Compound  Space group  System  Method  Remark  Result  measured
tetragonal LN (LiNbO3)  P4mm  -  HSE  -  a 3.884 Å; lattice parameter c 4.118 Å; calculated density 3.952 g cm⁻³; mean distance to the closest neighbouring atom 1.910 Å  LiNbO3 (R3c): density = 4.65 g/cm³ (single crystal, 298 K)
hexagonal boron bromide (BBr3)  P6_3/m  at 3 GPa  HSE06+D3  -  a 6.119 Å; lattice parameter c 6.346 Å; calculated density 4.043 g cm⁻³; mean distance to the closest neighbouring atom 1.883 Å; minimum distance from B to its nearest neighbors 1.883 Å; longest center-to-vertex distance in the B coordination polyhedron 1.883 Å  BBr3 (BCl3 type, P63/m) at ambient pressure: a = 6.406, c = 6.864 Å (90 K); BBr3 (hexagonal, P63/m) at ambient pressure: density = 3.41 g/cm³ (calculated from crystal structure)
rhombohedral MgAl2SnO6  R3  biaxially strained by +1% in the (0001) plane  r²SCAN  -  a 5.061 Å; lattice parameter c 13.32 Å; calculated density 4.940 g cm⁻³; mean distance to the closest neighbouring atom 1.912 Å; minimum distance from Mg to its nearest neighbors 2.050 Å; longest center-to-vertex distance in the Mg coordination polyhedron 2.155 Å  -
orthorhombic In3AlAs3Sb  Pmm2  at 0.5 GPa  HSE  -  a 4.304 Å; lattice parameter b 8.635 Å; lattice parameter c 6.060 Å; calculated density 5.294 g cm⁻³; mean distance to the closest neighbouring atom 2.581 Å; minimum distance from As to its nearest neighbors 2.478 Å  -
rhombohedral Pd3Se2  R32  -  r²SCAN  -  a 6.456 Å; lattice parameter c 7.854 Å; calculated density 8.385 g cm⁻³; mean distance to the closest neighbouring atom 2.544 Å; minimum distance from Pd to its nearest neighbors 2.544 Å; longest center-to-vertex distance in the Pd coordination polyhedron 2.798 Å  -
monoclinic NaLiBF5  C2/c  -  r²SCAN  doubtful: two programs disagree under PBEsol  a 7.891 Å; average bond length from Li to its 6 closest atoms 2.100 Å  -
HfZr2S2Se4  P3m1  +1.5% biaxial strain in the (0001) plane  r2SCAN+D3(BJ)  -  a 3.791 Å; lattice parameter c 18.11 Å; calculated density 5.461 g cm⁻³; mean distance to the closest neighbouring atom 2.638 Å; minimum distance from Hf to its nearest neighbors 2.563 Å; longest center-to-vertex distance in the Hf coordination polyhedron 2.690 Å  -
AlB3P2As2  P3m1  -2% biaxial strain in the (0001) plane  r²SCAN  -  a 3.337 Å; lattice parameter c 11.73 Å; calculated density 3.980 g cm⁻³; mean distance to the closest neighbouring atom 2.048 Å; minimum distance from B to its nearest neighbors 1.976 Å; longest center-to-vertex distance in the B coordination polyhedron 2.076 Å  -
double perovskite LiLa2NbO6  -  biaxially strained by -0.5% in the (001) plane  r²SCAN  -  a 5.592 Å; lattice parameter b 5.748 Å; lattice parameter c 9.723 Å; calculated density 6.129 g cm⁻³; mean distance to the closest neighbouring atom 2.083 Å; minimum distance from Nb to its nearest neighbors 1.981 Å  LiLa2NbO6 (P21/c): a = 5.616, b = 5.767 Å (293 K, neutron powder diffraction, on the paper's own axes)
Na2LaBiS4  P2/m  -  r²SCAN  -  a 7.093 Å; lattice parameter b 4.138 Å; lattice parameter c 7.155 Å; calculated density 4.384 g cm⁻³; mean distance to the closest neighbouring atom 2.877 Å; β (conventional cell) 109.7 deg  -
ThCr2Si2-type GdIr2Si2  -  biaxially strained by +2% in the (001) plane  GGA-PBEsol  -  a 4.125 Å; lattice parameter c 9.833 Å; calculated density 11.87 g cm⁻³; mean distance to the closest neighbouring atom 2.560 Å; minimum distance from Si to its nearest neighbors 2.411 Å; longest center-to-vertex distance in the Si coordination polyhedron 2.420 Å  unstrained GdIr2Si2 (I4/mmm): a = 4.06, c = 9.93 Å (X-ray diffraction)
rhombohedral NiCoO2  R-3m  -  r²SCAN  -  a 2.790 Å; lattice parameter c 16.75 Å; calculated density 6.598 g cm⁻³; mean distance to the closest neighbouring atom 1.829 Å  -
orthorhombic Y3GaO6  Cmc2_1  at 8 GPa  HSE  -  a 8.681 Å; lattice parameter b 10.88 Å; lattice parameter c 5.325 Å; calculated density 5.708 g cm⁻³; mean distance to the closest neighbouring atom 2.004 Å; minimum distance from Ga to its nearest neighbors 1.812 Å  Y3GaO6 (Cmc21): a = 8.843, b = 11.098, c = 5.398 Å (powder, 295 K, X-ray diffraction, on the paper's own axes)
trigonal CsCdTlCl6  P312  biaxially strained by -0.75% in the (0001) plane  r²SCAN  -  a 6.754 Å; lattice parameter c 7.921 Å; calculated density 3.515 g cm⁻³; mean distance to the closest neighbouring atom 2.711 Å; minimum distance from Cs to its nearest neighbors 3.489 Å; longest center-to-vertex distance in the Cs coordination polyhedron 3.489 Å  -
SnGeSi2O8  C2/m  -  r²SCAN  -  a 8.732 Å; lattice parameter b 5.733 Å; lattice parameter c 4.395 Å; calculated density 5.669 g cm⁻³; mean distance to the closest neighbouring atom 1.818 Å; β (conventional cell) 91.41 deg  -
CdGeAs2  C2  -  r²SCAN  -  a 5.753 Å; lattice parameter b 5.748 Å; lattice parameter c 6.139 Å; calculated density 5.479 g cm⁻³; mean distance to the closest neighbouring atom 2.516 Å; average bond length from Cd to its 4 closest atoms 2.614 Å  CdGeAs2 (amorphous): density = 5.35 g/cm³ (melt-quenched glass)
orthorhombic GaAl2N3  Imm2  at 10 GPa  r²SCAN  -  a 3.076 Å; lattice parameter b 9.224 Å; lattice parameter c 4.343 Å; calculated density 4.467 g cm⁻³; mean distance to the closest neighbouring atom 1.869 Å; minimum distance from N to its nearest neighbors 1.858 Å  -
orthorhombic Au2Ag  Immm  -  r²SCAN  -  a 2.903 Å; lattice parameter b 4.138 Å; lattice parameter c 8.719 Å; calculated density 15.91 g cm⁻³; mean distance to the closest neighbouring atom 2.899 Å  -
tetragonal BaYSe2F  P4/mmm  biaxially strained by -1% in the (001) plane  r²SCAN  -  a 5.532 Å; lattice parameter c 4.365 Å; calculated density 5.011 g cm⁻³; mean distance to the closest neighbouring atom 2.684 Å; minimum distance from Y to its nearest neighbors 2.183 Å; longest center-to-vertex distance in the Y coordination polyhedron 2.183 Å  -
monoclinic strontium aluminate (SrAl2O4)  C2  biaxially strained by +1.5% in the (010) plane  r²SCAN  -  a 9.109 Å; lattice parameter b 5.000 Å; lattice parameter c 8.629 Å; calculated density 3.482 g cm⁻³; mean distance to the closest neighbouring atom 1.863 Å; minimum distance from Sr to its nearest neighbors 2.520 Å  -
cubic ordered Sc0.75In0.25N  Pm-3m  at 5 GPa  r²SCAN  -  a 4.518 Å; calculated density 5.503 g cm⁻³; mean distance to the closest neighbouring atom 2.259 Å; minimum distance from Sc to its nearest neighbors 2.259 Å; longest center-to-vertex distance in the Sc coordination polyhedron 2.259 Å; volumetric strain -2.318 %  -
orthorhombic CaZnSi  Cmcm  -  r²SCAN  -  a 4.191 Å; lattice parameter b 7.265 Å; lattice parameter c 8.295 Å; calculated density 3.512 g cm⁻³; mean distance to the closest neighbouring atom 2.675 Å; average bond length from Si to its 3 closest atoms 2.421 Å  -
MgCd3Zn2Se6  P3m1  +2.4% biaxial strain in the (11-20) plane  HSE  -  a 4.266 Å; lattice parameter c 21.27 Å; calculated density 4.899 g cm⁻³; mean distance to the closest neighbouring atom 2.583 Å; minimum distance from Se to its nearest neighbors 2.501 Å; longest center-to-vertex distance in the Se coordination polyhedron 2.695 Å  -
monoclinic Pb2Ge3C  Cm  -  r²SCAN  -  a 13.43 Å; lattice parameter b 4.050 Å; lattice parameter c 5.846 Å; calculated density 7.428 g cm⁻³; mean distance to the closest neighbouring atom 2.269 Å; β (conventional cell) 115.0 deg  -